With PBE+U, we obtain for Ba3MnTa2O9 (space group P-3m1) a ΔHf of -3.31 eV atom⁻¹.

With DFT-LDA, we obtain for Cu2InGaO5 (space group P6_3/mmc) (remark: doubtful: it includes the strain energy of another functional's geometry) a ΔHf of -1.28 eV atom⁻¹.

Calculations on SnTeClI (space group Cm) with r²SCAN (remark: doubtful: it includes the strain energy of another functional's geometry) yield a ΔHf of -0.41 eV atom⁻¹.

Calculations on ordered Si0.5Ge2.5P4 (space group Pm) with DFT-LDA yield a ΔHf of 0.21 eV atom⁻¹.

Calculations on cubic Laves phase HfZn2 with PET-MAD-S 1.6 (machine-learned potential) yield a ΔHf of -0.27 eV atom⁻¹.

Calculations on YGa3Te4 (space group I422) with r²SCAN yield a ΔHf of -0.50 eV atom⁻¹.

Calculations on La2PdSiO6 (space group P4/mmm) with LAK (remark: doubtful: it includes the strain energy of another functional's geometry) yield a ΔHf of -2.68 eV atom⁻¹.

With PET-OMAD-S (machine-learned potential), we obtain for TiSnS3Se (space group P3m1) (remark: doubtful: it includes the strain energy of another functional's geometry) a ΔHf of -0.63 eV atom⁻¹.

Calculations on ordered PbGe0.5Si0.5O4 (space group P3m1) with GGA-PBE (remark: doubtful: it includes the strain energy of another functional's geometry) yield a ΔHf of -1.05 eV atom⁻¹.

With vdW-DF2, we obtain for cadmium hafnate (CdHfO3) (space group R3c) a ΔHf of -2.83 eV atom⁻¹.

Calculations on thallium monotelluride (TlTe) (space group I4/mcm) with PET-OMAD-S (machine-learned potential) yield a ΔHf of -0.21 eV atom⁻¹. In the lab, it shows a formation enthalpy of -45 kJ/mol, or -0.233 eV per atom (at 298 K, by electromotive force measurements).

With r²SCAN, we obtain for ordered Sn0.5Ge0.25Si0.25O2 (space group C2/m) a ΔHf of -2.02 eV atom⁻¹.

With GGA-PBEsol, we obtain for ordered Hf0.5Zr0.5N (space group P-6m2) (P-6m2 chemical order, 25% hetero-pairs) a ΔHf of -1.94 eV atom⁻¹.

Calculations on TlLaAsCl (space group R3m) with PET-OMAD-S (machine-learned potential) yield a ΔHf of -1.22 eV atom⁻¹.

With PET-OMat-S (machine-learned potential), we obtain for ordered Ta0.5Nb0.5S4 (space group P422) a ΔHf of -0.55 eV atom⁻¹.

With r²SCAN, we obtain for ordered Hf0.5Zr0.5S2 (space group P2_1/c) (remark: doubtful: it includes the strain energy of another functional's geometry) a ΔHf of -1.71 eV atom⁻¹.

With GGA-PBEsol, we obtain for Ta5V5N12 (space group P321) a ΔHf of -1.22 eV atom⁻¹.

With DFT-LDA, we obtain for Ru2Cu3Al3 (space group P-6m2) (remark: doubtful: it includes the strain energy of another functional's geometry) a ΔHf of -0.10 eV atom⁻¹.

With LAK, we obtain for Ag2As2S3Te3 (space group Cm) (remark: doubtful: it includes the strain energy of another functional's geometry) a ΔHf of 0.01 eV atom⁻¹.

Calculations on Tl2SnF6 (space group P-3m1) with SevenNet-0 (machine-learned potential) yield a ΔHf of -2.24 eV atom⁻¹.

Calculations on ordered ReSe0.25Te1.75 (space group P3m1) with DFT-LDA yield a ΔHf of 0.30 eV atom⁻¹.

Calculations on LuGa3 (space group Pm-3m) with DFT-LDA yield a ΔHf of -0.56 eV atom⁻¹. In experiments on it, the formation enthalpy is -0.541 eV/atom (high-temperature direct synthesis calorimetry).

With GGA-PBE, we obtain for GaAlNP (space group Pmc21) a ΔHf of -0.55 eV atom⁻¹.

Calculations on ordered TlCl0.25Br0.75 (space group Cmmm) with GGA-PBE yield a ΔHf of -0.92 eV atom⁻¹.